DFT results

We ran r²SCAN+D3(BJ)-ATM on Ga on the Zn site (next to 1 Se and 3 Te) in ordered Hg0.25Zn0.75Se0.25Te0.75 (space group #38) (substituted fraction x = 1/12) and found that its substitution energy is 1.07 eV.
When Te substituting for P in Y6SbP2S3 (space group C2/m) (25% Te) is calculated with PBEsol, the density of electronic states g(E) within roughly 0.4 eV on either side of the Fermi level is 0.342 states/eV per atom.
We ran HSE06 on the GaLiO2(110) surface (space group #122) (film thickness 7.9 Å) and found that its surface energy γ is 1.34 J m-2.
When the CoMn3(110) surface (space group #123) (film thickness 3.9 Å) is calculated with HSE12 (remark: doubtful), the WF is 3.65 eV.
When the PdRuLaSi2(100) surface (space group #119) (film thickness 10.3 Å) is calculated with vdW-DF2 (remark: doubtful: it includes the strain energy of another functional's geometry), the surface energy γ is 1.21 J m-2.
We ran r²SCAN+rVV10 on a neutral missing Zn atom (site 3 of 3) in Zn3Sc2O6 (space group #160) (44 atoms per supercell) and found that its net spin magnetisation per cell is 2 Bohr magnetons and its highest spin magnetic moment among all atomic sites is 0.410 Bohr magnetons.
We ran HSE06 on S on the O site (site 3 of 3) in thortveitite-type Lu2Si2O7 (substituted fraction x = 1/28) and found that its unit-cell edge length a is 6.796 Å, its unit-cell parameter b is 9.027 Å, its c-axis length is 4.739 Å, its average distance from the dopant atom to the nearest neighboring atom is 2.061 Å and its ΔV_atom/V_atom is 2.227 %.
When the CN(010) surface (space group #58) (film thickness 15.8 Å) is calculated with LDA, the theoretical E_gap is 0.00 eV.
We ran PET-OMat-S (machine-learned potential) on Ni2B (space group #62) and found that its K_0 is 252 GPa. Measurements on Ni2B (I4/mcm) find a bulk modulus of 236.8 GPa (powder, high-pressure X-ray diffraction).
We ran rev-vdW-DF2 on a two-dimensional (2D) nanosheet of Re2ZnO8 (space group #164) (1-layer slab) and found that its conduction band minimum below the vacuum level is 4.97 eV.
When As on the Si site in A15 V3Si (substituted fraction x = 1/8) is calculated with HSE06, the density of electronic states g(E) within roughly 0.4 eV on either side of the Fermi level is 0.899 states/eV per atom.
We ran mBEEF on a neutral missing S atom (6-fold site) in Sb2STe2 (space group #8) (30-atom cell, chemical potentials of the pure elements) (remark: doubtful: it includes the strain energy of another functional's geometry) and found that its formation energy E_f is 1.40 eV.
When the InAgSeTe(010) surface (space group #9) (film thickness 13.3 Å) is calculated with r2SCAN, the valence band maximum below the vacuum level is 5.55 eV.
We ran PBEsol on ZnAg2GeSe3Te (space group #38) and found that its theoretical E_gap is 0.00 eV.
When a neutral missing Sb atom (site 2 of 2) in Ga7As5Sb2 (space group #1) (28 atoms per supercell) is calculated with r2SCAN, the average outward displacement of the defect's nearest neighbors is -0.320 Å and the largest displacement of a host atom is 0.853 Å.
When Fe2Ir (space group Cmcm) is calculated with PET-OMat-S (machine-learned potential) (remark: not the ground state), the K_0 is 135 GPa.
We ran LAK on a neutral missing Y atom in Au2YMg (space group #123) (32-atom cell, chemical potentials of the pure elements) (remark: doubtful: it includes the strain energy of another functional's geometry) and found that its formation energy E_f is 1.15 eV.
When the Sn2IrRhCa(100) surface (space group #129) (film thickness 6.6 Å) is calculated with LDA, the WF is 4.23 eV.
We ran LDA on a two-dimensional (2D) nanosheet of TeAsCl (space group #186) (1-layer slab) and found that its electron effective mass m* is 0.15 mₑ.
When the AlCuCoIr(110) surface (space group #216) (film thickness 8.2 Å) is calculated with PBEsol, the WF is 4.90 eV.
When the Ga3BNAs3(010) surface (space group #8) (film thickness 7.3 Å) is calculated with r2SCAN, the valence band maximum below the vacuum level is 5.23 eV.
We ran PBEsol on the In2AgNaTe4(100) surface (space group #121) (film thickness 9.6 Å) and found that its surface energy γ is 0.51 J m-2.
When a neutral missing O atom (site 3 of 4) in FePO4 (space group #2) (36 atoms per supercell) is calculated with HSE12, the theoretical largest energy gap near the Fermi level is 3.092 eV, the theoretical energy of the lowest unoccupied state relative to the highest occupied state is 3.092 eV, the net spin magnetisation per cell is 0.000 Bohr magnetons and the highest spin magnetic moment among all atomic sites is 4.157 Bohr magnetons.
We ran r2SCAN on CuIr7 (space group #225) and found that its density of electronic states g(E) within roughly 0.4 eV on either side of the Fermi level is 1.144 states/eV per atom.
We ran HSE06 on La5InSe4 (space group I4/m) (remark: doubtful: it includes the strain energy of another functional's geometry) and found that its ΔE_f is -1.87 eV per atom.
We ran PBEsol on the Cu2Co5(11-20) surface (space group #166) (film thickness 4.9 Å) and found that its density of electronic states g(E) within roughly 0.2 eV on either side of the Fermi level is 0.955 states/eV per atom, its spin polarisation in the vicinity of the Fermi level is -60.48 % and its highest spin magnetic moment among all atomic sites is 1.847 Bohr magnetons.
We ran HISS on Zn on the Ni site in Ni2CoRuSi8 (space group #69) (substituted fraction x = 1/4) and found that its density of electronic states g(E) within roughly 0.4 eV on either side of the Fermi level is 0.173 states/eV per atom.
We ran BEEF-vdW on a neutral missing Cl atom (site 1 of 3) in AgCs2Cl3 (space group #62) (48-atom cell, chemical potentials of the pure elements) (remark: doubtful: it includes the strain energy of another functional's geometry) and found that its formation energy E_f is 3.58 eV.
We ran GFN1-xTB (tight binding) on corundum-type Ti2O3 (space group R-3c) and found that its density of electronic states g(E) within roughly 0.4 eV on either side of the Fermi level is 1.885 states/eV per atom.
We ran SOGGA on Al on the Zn site (site 1 of 2) in Zn6Ag6Sr (space group #12) (substituted fraction x = 1/12) (remark: doubtful: it includes the strain energy of another functional's geometry) and found that its substitution energy is -0.12 eV.
We ran HSE06 on the Mn2YGeSi(100) surface (space group #107) (film thickness 5.8 Å) and found that its magnetic moment is 1.31 μ_B/atom.
When a neutral Sr antisite on the Ba site (next to 4 Ba and 4 Sr) in Sr4Ba5 (space group #139) (27-atom supercell, Ba-rich conditions) is calculated with PET-MAD-S 1.6 (machine-learned potential), the formation energy E_f is 0.00 eV.